Q: What does an optimally tuned hybrid give for beta-trilithium phosphate?
A: The calculated energy gap is 10.28 eV.
In the lab, Li3PO4 (Pnma) shows an optical gap of 8.16 eV (single crystal, 293 K, optical absorption edge at K = 100 cm-1).

Q: What does HSEsol give for MgInAlTe₄ (No. 82)?
A: The calculated energy gap is 2.16 eV.

Q: What does DFT-HSE06 give for beta-moly disilicide (No. 180)?
A: The calculated energy gap is 0.54 eV.

Q: What does r2SCANh give for KAlS₂ (No. 119)?
A: The calculated energy gap is 3.68 eV.

Task: estimate the DFT-HSE06 result for orthorhombic ruthenium ditelluride.
Answer: calculated energy gap 1.09 eV
In the lab, RuTe2 (Pa-3) shows a band gap of 0.39 eV (single crystal, optical absorption).

Task: estimate the DFT-HSE06 result for Cu2(OH)3Cl (P21/m).
Answer: calculated energy gap 3.54 eV

Q: What does DFT-PBE give for Ba₂Pt₃O₄Cl₂ (No. 139)?
A: The calculated energy gap is 0.00 eV.

Task: estimate the evGW0 result for Na2SnGeF6 (Pm).
Answer: calculated energy gap 6.66 eV

Task: estimate the DFT-r2SCAN result for LiCdTl (I4mm).
Answer: calculated energy gap 0.00 eV

Q: What does DFT-HSE06 give for K3AgSnS4 (P2/c)?
A: The calculated energy gap is 2.15 eV.

Q: What does DFT-r2SCAN give for RaRuPdSb2 (P4/nmm)?
A: The calculated energy gap is 0.00 eV.

Q: What does DFT-HSE06 give for IrTeI (F-43m)?
A: The calculated energy gap is 1.70 eV.

Task: estimate the r2SCAN+D4 result for Pt5C2O2Cl10 (P1).
Answer: calculated energy gap 1.27 eV

Task: estimate the DFT-HSE06 result for ordered Zr₀.₅Ti₀.₅Se₂ (No. 10).
Answer: calculated energy gap 0.41 eV

Q: What does DFT-r2SCAN give for Sm₃Pt₇Sb₄ (No. 12) (remark: 4f levels left out)?
A: The calculated energy gap is 0.00 eV.

Task: estimate the r2SCANh result for Ba₃InO₄Cl (No. 215).
Answer: calculated energy gap 3.88 eV

Q: What does DFT-r2SCAN give for Na2CoFe2O5 (Pc)?
A: The calculated energy gap is 0.95 eV.

Task: estimate the DFT-PBE result for La₄Pt₃Si₂Te₂ (No. 44).
Answer: calculated energy gap 0.00 eV

Task: estimate the DFT-HSE06 result for magnesium tellurite (No. 182).
Answer: calculated energy gap 4.47 eV

Q: What does DFT-r2SCAN give for Ca₂MnGe₂ (No. 141)?
A: The calculated energy gap is 0.00 eV.

Task: estimate the r2SCAN+rVV10 result for magnesium hexafluorostannate (No. 225).
Answer: calculated energy gap 6.13 eV

Task: estimate the DFT-HSE06 result for α-thorium(IV) chloride.
Answer: calculated energy gap 5.40 eV

Q: What does DFT-HSE06 give for Rb₃Ag₃P₂ (No. 166)?
A: The calculated energy gap is 2.05 eV.

Task: estimate the DFT-HSE06 result for KLa2CuS4 (C2/m).
Answer: calculated energy gap 0.75 eV

Q: What does DD-r2SCANH give for potassium dititanate (No. 12)?
A: The calculated energy gap is 6.62 eV.

Q: What does r2SCAN+rVV10 give for ferrous oxide (No. 119)?
A: The calculated energy gap is 0.13 eV.

Q: What does DFT-HSE06 give for Cs3AgF4 (Pm-3m)?
A: The calculated energy gap is 4.06 eV.

Q: What does DFT-HSE06 give for Cs2Mg(TeO3)2 (P-3m1)?
A: The calculated energy gap is 4.70 eV.

Q: What does DFT-r2SCAN give for CoRhSi₂ (No. 4)?
A: The calculated energy gap is 0.00 eV.

Q: What does DFT-HSE06 give for CsRb₅O₃ (No. 38)?
A: The calculated energy gap is 2.86 eV.

Q: What does DFT-HSE06 give for LiAl₃P₂S₂ (No. 115)?
A: The calculated energy gap is 2.90 eV.

Q: What does DFT-PBE give for half-Heusler MgPdSb?
A: The calculated energy gap is 0.00 eV.